Calculated properties

With GW (G₀W₀@r²SCAN), we obtain for CaIrO3-type MgGeO₃ a calculated band gap E_g of 5.61 eV. Experiment gives MgGeO3 (Pbca) an optical gap of 5.68 eV (polycrystal, 295 K, diffuse reflectance).
With HSE06, we obtain for Na₂PuSe₂S (space group C2/m, no. 12) a calculated band gap E_g of 1.28 eV.
Calculations on AlAmTaO5 (space group C2/c) with r2SCAN yield a calculated band gap E_g of 0.43 eV.
Calculations on LaGaGe (lanthanum gallium germanide) (space group P3m1, no. 156) with r2SCAN yield a calculated band gap E_g of 0.00 eV.
With HSE06, we obtain for C₁₃H₁₄OS (space group P1̄, no. 2) a calculated band gap E_g of 2.88 eV.
With HSE06, we obtain for Li2VO2F2 (space group Cm) a calculated band gap E_g of 2.72 eV.
With HSE06, we obtain for NiMn₂O₄ (nickel manganese oxide) (space group P1, no. 1) a calculated band gap E_g of 1.49 eV.
With HSE06, we obtain for Ca₂PbVCl₈ (calcium lead vanadium chloride) (space group P2/m, no. 10) a calculated band gap E_g of 3.70 eV.
Calculations on TlAg₂SrF₈ (thallium silver strontium fluoride) (space group P2/m, no. 10) with HSE06 yield a calculated band gap E_g of 0.23 eV.
Calculations on Ir₂Te₂BrCl (space group Pmm2, no. 25) with HSE06 yield a calculated band gap E_g of 0.24 eV.
Calculations on EuRhTeO6 (space group P-31c) with HSE06 yield a calculated band gap E_g of 1.52 eV.
Calculations on In₂UBr₄Cl₂ (space group C2/m, no. 12) with HSE06 yield a calculated band gap E_g of 2.84 eV.
With HSE06, we obtain for CrH₂P₃O₁₀·2H₂O (space group P2/c, no. 13) a calculated band gap E_g of 5.40 eV.
Calculations on C₈H₉N₃O₃ (space group P2₁, no. 4) with HSE06 yield a calculated band gap E_g of 2.65 eV.
Calculations on FePd2Te6 (space group C2/m) with r²SCAN+rVV10 yield a calculated band gap E_g of 0.00 eV.
Calculations on TlCeS₂Cl (space group P2₁/m, no. 11) with HSE06 yield a calculated band gap E_g of 1.70 eV.
Calculations on FrCrTe₂ (francium chromium telluride) (space group R3m, no. 160) with r²SCAN+rVV10 yield a calculated band gap E_g of 0.83 eV.
Calculations on C14H10N2 (space group P21/c) with HSE06 yield a calculated band gap E_g of 3.32 eV.
Calculations on C₁₀H₂₂PPt (space group P1̄, no. 2) with HSE06 yield a calculated band gap E_g of 4.04 eV.
Calculations on CaRh₆Si₄ (calcium rhodium silicide) (space group P6̄m2, no. 187) with r2SCAN yield a calculated band gap E_g of 0.00 eV.
Calculations on Ba₃Ag₂Sb₄ (barium silver antimonide) (space group C2/m, no. 12) with r²SCAN+rVV10 yield a calculated band gap E_g of 0.00 eV.
With HSE06, we obtain for PdC6N2H18Cl2 (space group C2/m) a calculated band gap E_g of 3.96 eV.
Calculations on Lu6IrO12 (space group R-3) with HSE06 yield a calculated band gap E_g of 1.97 eV.
With HSE06, we obtain for HgP₂ (mercury phosphide) (space group R3m, no. 160) a calculated band gap E_g of 0.74 eV.